First-principles data

Crystal & Space group & Case & Functional & Mean atomic volume [Å³ per atom] & experiment \\
\hline
Ba$_{2}$MnO$_{3}$ & P$\bar{3}$m1, trigonal & at 16 GPa & DFT (PBEsol) & 15 & Ba2MnO3 (Cc) at ambient pressure: volume = 17.88 Å³/atom (diffraction) \\
WMo$_{2}$Se$_{6}$ & P$\bar{6}$m2, hexagonal & - & rev-vdW-DF2 & 21 & - \\
Ag$_{7}$Ga & Pmmm, orthorhombic & - & PET-OMAD-S (machine-learned potential) & 17 & - \\
Ba$_{5}$Ga$_{5}$Si & P$\bar{6}$m2, hexagonal & - & DFT (PBEsol) & 29 & - \\
MgHfPtZn & P4$_{2}$/mmc, tetragonal & +2.4% biaxial strain in the (001) plane & PET-OMAD-S (machine-learned potential) & 17 & - \\
NbWHf2Te8 & Pmm2 & - & r2SCAN+rVV10 & 29 & - \\
WNb$_{3}$S$_{7}$Te & Pm, monoclinic & -2.4% biaxial strain in the (001) plane & rev-vdW-DF2 & 19 & - \\
GaY3N4 & Imm2 & - & SevenNet-l3i5 (machine-learned potential) & 16 & - \\